First-principles data

With DFT (LDA), we obtain for cubic pyrochlore bismuth pyrotitanate (remark: doubtful) a hole mass (harmonic mean over directions) of 1.066 m_e.
With r²SCAN+rVV10, we obtain for monoclinic ordered PbZr<sub>0.6</sub>Ti<sub>0.4</sub>O<sub>3</sub> in Cm (+2% axial strain in the [100] direction) a calculated band gap of 2.83 eV.
Calculations on rhombohedral Bi<sub>2</sub>O<sub>2</sub>Te (bismuth oxytelluride) in R3m with optB88-vdW yield a calculated band gap of 0.47 eV.
Calculations on trigonal MoReS<sub>3</sub>Se in P3m1 (+3% axial strain in the [1-100] direction) with DFT-r2SCAN yield a density of states within about 0.2 eV of the Fermi level of 0.485 states/eV per atom.
Calculations on orthorhombic WMn in Cmmm with DFT-PBE yield a volume of 13.9 Å³/atom.
With GW (G0W0 from PBE), we obtain for hexagonal ordered In<sub>0.5</sub>Ga<sub>0.5</sub>Se in P-6m2 a calculated band gap of 1.13 eV.
With DFT-PBE, we obtain for 4H-SiC in P63mc (+3% uniaxial strain along [0001]) a mean transverse strain of -0.222 %.
Calculations on Pt10HgPbSi2 in Pmmm, orthorhombic (under biaxial strain of -0.5% in the (100) plane) with PET-OMat-S (machine-learned potential) yield a volume of 16.6 Å³/atom.
With r²SCAN+SOC, we obtain for orthorhombic TiGeSi in Fdd2 (remark: doubtful: it includes the strain energy of another functional's geometry) an energy of formation of -0.43 eV/atom.
Calculations on orthorhombic ordered Cd<sub>0.5</sub>Zn<sub>0.5</sub>Hf<sub>2</sub>O<sub>5</sub> in Amm2 with vdW-DF-cx (remark: doubtful: it includes the strain energy of another functional's geometry) yield an energy of formation of -3.08 eV/atom.
Calculations on rhombohedral MgGa<sub>2</sub>As<sub>2</sub> in R-3m with DFT-r2SCAN yield a density of states within about 0.2 eV of the Fermi level of 0.066 states/eV per atom.
Calculations on InSc2BN4 in Cm (+0.75% biaxial strain in the (010) plane) with DFT-PBEsol yield a calculated band gap of 0.87 eV.
Calculations on orthorhombic TiAl<sub>2</sub> in Cmmm with PET-OMAD-S (machine-learned potential) yield a volume of 15.6 Å³/atom. In experiments on it, the volume is 16.09 Å³/atom (diffraction).
With DFT-r2SCAN, we obtain for orthorhombic GaBNAs in Pmn2<sub>1</sub> a volume of 12.7 Å³/atom.
With DFT-PBE, we obtain for orthorhombic TaWO<sub>4</sub> in Cmmm (+2% biaxial strain in (001), no Poisson relaxation) a density of states within about 0.2 eV of the Fermi level of 0.455 states/eV per atom, an energy relative to the unstrained cell of 17.90 meV/atom and a mean in-plane stress, positive in tension of 12.02 GPa.
Calculations on tetragonal Hf<sub>2</sub>MnCo in I4mm with SevenNet-l3i5 (machine-learned potential) yield a transverse speed of sound in a polycrystal of 1.416 km/s and an elastic Debye temperature of 191.4 K.
With PBE+U, we obtain for monoclinic RuCo<sub>5</sub>O<sub>8</sub> in Cm a lattice constant a of 10.28 Å, a lattice constant b of 5.950 Å, a lattice constant c of 6.029 Å and a β of the conventional cell of 124.1 °.
Calculations on Bi3SbSeTe5 in Pm (-2.4% uniaxial strain along [100]) with r²SCAN+rVV10 yield a calculated band gap of 0.38 eV.
Calculations on trigonal HfMoTiN<sub>3</sub> in P3m1 with PET-OMat-S (machine-learned potential) yield a volume of 10.5 Å³/atom.
With DFT (LDA), we obtain for Cu2SeTe in P-6m2 (+0.8% uniaxial strain along [0001]) a volume of 18.1 Å³/atom.
With WC, we obtain for orthorhombic ordered NiGe<sub>0.5</sub>Si<sub>0.5</sub> in Pmc2<sub>1</sub> (remark: doubtful: it includes the strain energy of another functional's geometry) an energy of formation of -0.43 eV/atom.
Calculations on rhombohedral InAlO<sub>3</sub> in R3c (biaxially strained by +1% in the (0001) plane) with SevenNet-l3i5 (machine-learned potential) yield an energy relative to the unstrained cell of 2.806 meV/atom and a mean in-plane stress, positive in tension of 4.196 GPa.
With DFT-PBEsol, we obtain for Al2PAs in P3m1 (-4.5% biaxial strain in the (11-20) plane) a volume of 20.5 Å³/atom.
With PET-OMat-S+D3(BJ) (machine-learned potential), we obtain for orthorhombic LaAgSe<sub>2</sub> in P2<sub>1</sub>2<sub>1</sub>2<sub>1</sub> a volume of 26.6 Å³/atom.
With DFT-PBE, we obtain for rhombohedral HfSiC<sub>2</sub> in R3m (+0.5% axial strain in the [1-100] direction) a mean transverse strain of -0.107 %.
With PET-OMat-S (machine-learned potential), we obtain for tetragonal HfO<sub>2</sub> (hafnium dioxide) in P4<sub>2</sub>/nmc a volume of 11.2 Å³/atom. In the lab, HfO2 (P21/c) shows a volume of 11.53 Å³/atom (diffraction).
Calculations on cubic Li<sub>2</sub>Sr in Fd-3m with vdW-DF-cx yield a density of states within about 0.2 eV of the Fermi level of 0.979 states/eV per atom.
Calculations on NiCu3 in Pm-3m with CHGNet 0.3.0 (machine-learned potential) (remark: without LO-TO splitting) yield a top optical phonon of 207 cm-1.
With DFT-PBEsol, we obtain for a sheet of Hf2ZrS2Se4 (+0.75% uniaxial strain in its plane, at right angles to a shortest lattice vector) (remark: doubtful) a mean electron mass of 0.35 m_e.
With DFT-PBE, we obtain for cubic MgPb<sub>2</sub>TeO<sub>6</sub> in Fm-3m a lowest optical phonon at the zone centre (negative if imaginary) of -112.0 cm⁻¹.
With DFT-PBE, we obtain for tetragonal AGS a lowest optical phonon at the zone centre (negative if imaginary) of 34.93 cm⁻¹.
With DFT-r2SCAN, we obtain for trigonal RuCoNiSi<sub>6</sub> in P3m1 a density of states within about 0.2 eV of the Fermi level of 0.323 states/eV per atom.